| Compound | Symmetry | System | Functional | Volume [Å³/atom] | experiment |
|---|---|---|---|---|---|
| rhombohedral TaWC₂ | R3̄m, rhombohedral | - | PBEsol | 11 | - |
| Hf3ZrSe8 | C2/m | - | PBE+D3(BJ) | 24 | - |
| B2 nickel monosilicide | - | - | BLYP | 12 | NiSi (Pnma): volume 12.09 Å³/atom (diffraction) |
| tetragonal ordered CdSe₀.₅Te₀.₅ | P4̄m2, tetragonal | - | SevenNet-0 (machine-learned potential) | 33 | - |
| Pb2SnO3 | P21/m | -3.6% uniaxial strain along [100] | rev-vdW-DF2 | 19 | - |
| tetragonal Sr₂SnTiO₆ | P4/mmm, tetragonal | - | MACE-MPA-0 (machine-learned potential) | 13 | - |
| monoclinic Co₃Ni₂Si₁₀ | C2/m, monoclinic | - | PBE | 13 | - |
| rhombohedral ordered Cd₃P₀.₅As₁.₅ | R3̄m, rhombohedral | - | PBE | 26 | - |
| Mn5SbO12 | C2/m | - | MACE-MPA-0+D3(BJ) (machine-learned potential) | 12 | - |
| monoclinic ordered ZrI₁.₅Br₁.₅ | Pm, monoclinic | at 1 GPa | PET-OMat-S+D3(BJ) (machine-learned potential) | 32 | - |
| GaAlN2 | P3m1 | +1% biaxial strain in the (0001) plane | PBE | 11 | - |
| trigonal HgSiN₂ | P3m1, trigonal | at 10 GPa | PET-OMAD-S (machine-learned potential) | 12 | - |
| cubic NbWCo₄ | F4̄3m, cubic | +3% uniaxial strain along [001] | MACE-MPA-0 (machine-learned potential) | 12 | - |
| cristobalite-type BAsO4 | I-4 | - | MACE-MPA-0 (machine-learned potential) | 12 | volume 11.26 Å³/atom (diffraction) |
| trigonal ordered In₀.₅Al₀.₅N | P3m1, trigonal | - | PET-OMat-S (machine-learned potential) | 13 | - |
| trigonal Ge₅Si | P3m1, trigonal | at 0.5 GPa | PBEsol | 22 | - |